Formula, Symmetry, System, Method, Remark, Result, lab value
AuO2, I41/amd, -, PBE+D3(BJ), -, computed energy band gap 0.00 eV, -
orthorhombic YSc4N5, "Immm, No. 71", "(001) biaxial strain, ε = +3%", GGA-PBE, -, average volume per atom 12.7 Å³/atom, -
tetragonal CoFeSe2, "P-4m2, No. 115", -, rev-vdW-DF2, -, average volume per atom 17.9 Å³/atom, -
monoclinic Sc2AlGa3N6, "Cm, No. 8", 1.5 GPa, GGA-PBE, -, average volume per atom 10.5 Å³/atom, -
LaOBiS2, -, sheet, r²SCAN+rVV10, -, ionization energy 5.43 eV, -
hexagonal Cd4HgS5, "P6_3mc, No. 186", -, GGA-PBEsol, -, crystal density 5.391 g/cm3; mean nearest-neighbour (NN) spacing 2.529 Å; a 4.139 Å; length of lattice vector c 33.66 Å, "Cd4HgS5 (phase not stated): density = 5.492 g/cm³ (orthorhombic, X-ray density from lattice parameters)"
monoclinic BaNi2GeAs, "C2/m, No. 12", -, GGA-PBEsol, -, enthalpy of formation -0.58 eV atom⁻¹, -
rhombohedral La2CuSnO6, "R-3, No. 148", -, SevenNet-l3i5 (machine-learned potential), -, enthalpy of formation -2.28 eV atom⁻¹, -
wurtzite GaAs, "P6_3mc, No. 186", -, GW (G₀W₀@PBE), -, computed energy band gap 0.93 eV, GaAs (F-43m): band gap = 1.42 eV (300 K)
cubic ZrSc3N4, "Pm-3m, No. 221", -, PET-OMAD-S (machine-learned potential), -, minimum optical phonon frequency ω_min at the Γ point (imaginary modes negative) 236.3 cm⁻¹, -
Li2TiWO6, R3, -, GGA-PBEsol, -, c13 25.57 GPa; c33 132.4 GPa; c44 25.00 GPa; ν_VRH 0.293; longitudinal acoustic velocity (polycrystalline average) 5.318 km s⁻¹; polycrystalline shear wave velocity 2.878 km s⁻¹, -
orthorhombic TaWMo2P4, "Pmm2, No. 25", -, GGA-PBE, -, average volume per atom 14.9 Å³/atom, -
monoclinic Ti5CN4, "C2/m, No. 12", "(001) biaxial strain, ε = -2%", MACE-MPA-0 (machine-learned potential), -, average volume per atom 9.3 Å³/atom, -
hexagonal GeSb4Te7, -, -, PBE0@PBE, "doubtful: the step to a band edge, which was taken from another method's bands, may not hold here", computed smallest valence-to-conduction band gap at the same k-point 0.738 eV, -
ε-InSe, P-6m2, +3% biaxial strain in the (0001) plane, PBE+D3(BJ), -, average volume per atom 30.0 Å³/atom, -
cristobalite-type BPO4, I-4, -, PBE+D3(BJ), -, c33 174.8 GPa; c44 77.43 GPa; ν_VRH 0.135; longitudinal acoustic velocity (polycrystalline average) 7.439 km s⁻¹; polycrystalline shear wave velocity 4.830 km s⁻¹; elastic-constant Debye temperature T_D 720.5 K, -
monoclinic CdZn3SO3, "Pm, No. 6", "(001)-plane biaxial strain: +1.5%, cell clamped out of plane", HSE06@PBE, -, computed smallest valence-to-conduction band gap at the same k-point 1.451 eV, -
monoclinic SiGe5N8, "Pm, No. 6", "(001) biaxial strain, ε = -1.5%", GGA-PBEsol, doubtful, directionally averaged hole effective mass (harmonic mean) 3.439 mₑ, -
AlSb, F-43m, +1% uniaxial strain along [111], GW (G₀W₀@PBE), -, computed smallest valence-to-conduction band gap at the same k-point 2.191 eV, unstrained AlSb (F-43m): smallest direct gap = 2.3 eV
monoclinic PtNi3Si4, "Pm, No. 6", -, LDA, -, "near-Fermi-level density of states (DOS, window half-width ≈ 0.2 eV) 0.279 states/eV per atom", -
tetragonal KNaTa2S6, "P4/mmm, No. 123", -, RPBE, doubtful, "near-Fermi-level density of states (DOS, window half-width ≈ 0.2 eV) 0.320 states/eV per atom", -
trigonal CrPCl, "P3m1, No. 156", at the lattice parameters of CrAsCl, LDA, -, largest on-site spin moment 2.269 μ_B, -
trigonal Mo3ReS6Se2, "P3m1, No. 156", "(0001) biaxial strain, ε = +3%", GFN1-xTB (tight binding), doubtful: it relaxed to a cell whose proportions differ from the given one's by over 8%, average volume per atom 19.1 Å³/atom, -
H4FeO2Cl2, C2/m, -, GGA-PBEsol, -, a 7.497 Å; unit-cell edge length b 8.389 Å; length of lattice vector c 3.454 Å; crystal density 2.527 g/cm3; mean nearest-neighbour (NN) spacing 1.360 Å; conventional unit cell angle β 99.96 degrees, "a = 7.352, b = 8.561, c = 3.637 Å (298 K, X-ray powder diffraction, on the paper's own axes), density = 2.39 g/cm³ (monoclinic, 298 K)"
Cd2SeTe, P2, -, GGA-PBEsol, -, crystal density 6.537 g/cm3; mean nearest-neighbour (NN) spacing 2.699 Å; a 7.546 Å; unit-cell edge length b 4.351 Å; length of lattice vector c 10.01 Å; conventional unit cell angle β 90.04 degrees, -
trigonal LiPbLaHf3O9, "P3m1, No. 156", -, GGA-PBEsol, -, computed energy band gap 3.59 eV, -
trigonal TaNbN2, "P3m1, No. 156", -, LDA, -, "near-Fermi-level density of states (DOS, window half-width ≈ 0.2 eV) 0.244 states/eV per atom; Fermi-surface average of v_F 3.463 10⁵ m/s", -
BiSb3Se6, -, sheet, LDA, -, computed smallest valence-to-conduction band gap at the same k-point 0.924 eV, -
InGa2N3, P3m1, -, PET-OMat-S (machine-learned potential), -, enthalpy of formation -0.27 eV atom⁻¹, -
tetragonal MgAg2SnS4, "I-4, No. 82", -, PET-OMAD-S (machine-learned potential), -, average volume per atom 23.2 Å³/atom, -
Pt2Ni3Ge2Si3, P3m1, at 3 GPa, SCAN, -, "near-Fermi-level density of states (DOS, window half-width ≈ 0.2 eV) 0.425 states/eV per atom", -
orthorhombic Ga2AlPAs2, "Imm2, No. 44", "(001) biaxial strain, ε = -1%", RPBE, -, average volume per atom 23.2 Å³/atom, -